First-principles data

With LDA, we obtain for hafnium titanium indium carbide (HfTi₂InC) (P4/mmm) a volume per atom of 15.5 Å3/atom.
With r2SCAN, we obtain for tantalum palladium sulfide (TaPdS₂) (P-6m2) a volume per atom of 17.9 Å3/atom.
Calculations on the Ag-Cu-Au-Ga compound Ag₂CuAuGa₈ (I4/mmm) with PET-OMAD-S (machine-learned potential) yield a volume per atom of 18.0 Å3/atom.
With HSE06, we obtain for indium chloride (InCl) (P6₃/mmc) a volume per atom of 41.3 Å3/atom. As measured, InCl (P213) has a volume of 29.56 Å³/atom (diffraction).
Calculations on Y₂AsN (P4/mmm) (at 2.5 gigapascals) with WC yield a volume per atom of 18.9 Å3/atom.
With rigid-ion Morse (force field), we obtain for magnesium zinc oxide (Mg₂ZnO₃) (I4/mmm) (uniaxial strain ε = +1.2% along [110]) a volume per atom of 9.4 Å3/atom.
With rev-vdW-DF2, we obtain for KNi2Se2 (I4/mmm) a volume per atom of 19.7 Å3/atom. Measurements on it find a volume of 20.49 Å³/atom (300 K, diffraction).
With r²SCAN+SOC, we obtain for the V-Mo compound V₃Mo₂ (R-3m) a volume per atom of 14.1 Å3/atom.
With r2SCAN, we obtain for sodium chloride (NaCl₂) (I4/mmm) a volume per atom of 27.3 Å3/atom.
With PET-OMat-S (machine-learned potential), we obtain for ordered In₀.₆Al₀.₄P (I-4m2) (biaxial ε∥ = -1%, (001) plane) a volume per atom of 23.8 Å3/atom.
Calculations on cobalt zirconium germanide (Co₂ZrGe₂) (I4/mmm) (biaxial ε∥ = -1.6%, (110) plane) with LDA yield a volume per atom of 13.5 Å3/atom.
Calculations on SrOBr (C2/m) with HSE06+D3 yield a volume per atom of 25.2 Å3/atom.
With r2SCAN, we obtain for Cu₃TaS₂Te₂ (Cmm2) a volume per atom of 23.5 Å3/atom.
Calculations on the Rh-Cu-Al compound Rh₂CuAl₅ (Pm) with PBEsol yield a volume per atom of 14.0 Å3/atom.
Calculations on gallium selenide (Ga₂Se₃) (C2/m) with PET-OMAD-S+D3(BJ) (machine-learned potential) yield a volume per atom of 22.9 Å3/atom. In the lab, Ga2Se3 (Cc) shows a volume of 24.56 Å³/atom (diffraction).
With SG4, we obtain for Sr3CaS3O (P4/mmm) a volume per atom of 23.8 Å3/atom.